Q: What does GGA-PBEsol give for PbZr$_3$O$_4$F$_6$ [#225] (pressurized to 16 GPa)?
A: The mean atomic volume is 10.7 Å³/atom.

In experiments on VN (Fm-3m), the volume is 8.77 Å³/atom (diffraction).
Q: What does GGA-PBEsol give for VN [#194]?
A: The mean atomic volume is 8.4 Å³/atom.

As measured, Bi (R-3m) has a volume of 35.39 Å³/atom (diffraction).
Task: estimate the LDA result for bcc Bi.
Answer: mean atomic volume 29.9 Å³/atom

Task: estimate the GGA-PBEsol result for GaAlAs2 [P3m1] (P3m1 order with 50% unlike pairs).
Answer: mean atomic volume 23.0 Å³/atom

Task: estimate the r²SCAN result for InBAsSb [#25].
Answer: mean atomic volume 23.1 Å³/atom

Task: estimate the PET-OMat-S (machine-learned potential) result for RuAl$_2$ [#139] (pressurized to 15 GPa).
Answer: mean atomic volume 13.0 Å³/atom

Task: estimate the r²SCAN result for ScInO$_3$ [#221].
Answer: mean atomic volume 13.0 Å³/atom

Experiment gives unstrained NiAs2 (Pnnm) a volume of 16.29 Å³/atom (diffraction).
Task: estimate the MACE-MPA-0 (machine-learned potential) result for rammelsbergite (NiAs$_2$) ((001) plane strained biaxially by +1.6%).
Answer: mean atomic volume 16.8 Å³/atom

Task: estimate the PBE+D3(BJ) result for ScSb$_3$Se$_4$Te$_2$ [#160].
Answer: mean atomic volume 27.1 Å³/atom

Q: What does PET-MAD-S 1.6 (machine-learned potential) give for HgGeO3 [R32]?
A: The mean atomic volume is 11.7 Å³/atom.

In experiments on ZnSb (Pbca), the volume is 24.41 Å³/atom (diffraction).
Q: What does PET-MAD-S 1.6 (machine-learned potential) give for ZnSb [P6/mmm]?
A: The mean atomic volume is 23.5 Å³/atom.

Task: estimate the MACE-MPA-0 (machine-learned potential) result for Ba$_2$GaTaO$_6$ [#123] ((100) plane strained biaxially by +1.2%).
Answer: mean atomic volume 14.1 Å³/atom

Task: estimate the GFN1-xTB (tight binding) result for NaAg$_3$I$_4$ [#215] ((001) plane strained biaxially by +0.75%).
Answer: mean atomic volume 37.0 Å³/atom

Q: What does PET-OMat-S (machine-learned potential) give for PtPd$_2$NiSi$_2$ [#115] ((100) plane strained biaxially by +0.75%)?
A: The mean atomic volume is 15.0 Å³/atom.

Experimentally, YTiGe (P4/nmm) has a volume of 20.85 Å³/atom (diffraction).
Q: What does GGA-PBEsol give for YTiGe [#129]?
A: The mean atomic volume is 20.3 Å³/atom.

Q: What does LDA give for ordered Ge$_{0.25}$Si$_{0.75}$ [#12] (pressurized to 4 GPa)?
A: The mean atomic volume is 19.3 Å³/atom.

Task: estimate the rVV10 result for Cd3BN3 [P4/mmm].
Answer: mean atomic volume 14.0 Å³/atom

In the lab, unstrained CdGa2Te4 (I-4) shows a volume of 31.32 Å³/atom (diffraction).
Q: What does r2SCAN+D3(BJ) give for defect chalcopyrite CdGa$_2$Te$_4$ ((001) plane strained biaxially by +1.2%)?
A: The mean atomic volume is 32.3 Å³/atom.

Q: What does GGA-PBE give for Ti$_2$ZrMoC$_4$ [#10]?
A: The mean atomic volume is 10.9 Å³/atom.

Task: estimate the GGA-PBE result for ZrRuN2 [R-3m].
Answer: mean atomic volume 10.7 Å³/atom

Task: estimate the GGA-PBEsol result for GaAlO$_3$ [#160] ((0001) plane strained biaxially by -1%).
Answer: mean atomic volume 9.6 Å³/atom

Q: What does GFN1-xTB (tight binding) give for Bi3SbSe6 [R3m]?
A: The mean atomic volume is 25.6 Å³/atom.

Q: What does r²SCAN give for NaTe2O6 [Fd-3m]?
A: The mean atomic volume is 15.4 Å³/atom.

In the lab, unstrained WO3 (P21/c) shows a volume of 13.22 Å³/atom (diffraction).
Task: estimate the GGA-PBE result for ReO3-type WO$_3$ (uniaxially strained by -3% along [111]).
Answer: mean atomic volume 13.8 Å³/atom

Q: What does MACE-MPA-0 (machine-learned potential) give for Nb3CN2 [P-3m1]?
A: The mean atomic volume is 11.1 Å³/atom.

When SiO2 (P41212) is measured, the volume is 14.36 Å³/atom (301 K, diffraction).
Q: What does Tersoff (force field) give for low cristobalite (SiO$_2$)?
A: The mean atomic volume is 15.3 Å³/atom.

Task: estimate the PET-OMAD-S+D3(BJ) (machine-learned potential) result for La$_3$Ti$_2$N$_3$O$_4$ [#119] (uniaxially strained by -1.5% along [001]).
Answer: mean atomic volume 12.8 Å³/atom

Task: estimate the GGA-PBEsol result for AgYO$_2$ [#194] ((11$\bar{2}$0) plane strained biaxially by -0.5%).
Answer: mean atomic volume 16.0 Å³/atom

Task: estimate the PBE+D3(BJ) result for GeSi$_2$O$_6$ [#21].
Answer: mean atomic volume 14.6 Å³/atom

In experiments on unstrained Hf2Au (I4/mmm), the volume is 20.19 Å³/atom (diffraction).
Task: estimate the r²SCAN result for Hf2Au [I4/mmm] (+4.5% biaxial strain in the (001) plane).
Answer: mean atomic volume 20.7 Å³/atom

Q: What does PET-MAD-S 1.6 (machine-learned potential) give for ordered Ta$_{0.5}$Nb$_{0.5}$N [#59] (pressurized to 5 GPa)?
A: The mean atomic volume is 10.5 Å³/atom.

Q: What does GGA-PBE give for BaCaTi$_2$O$_6$ [#99] (uniaxially strained by +2% along [110])?
A: The mean atomic volume is 12.8 Å³/atom.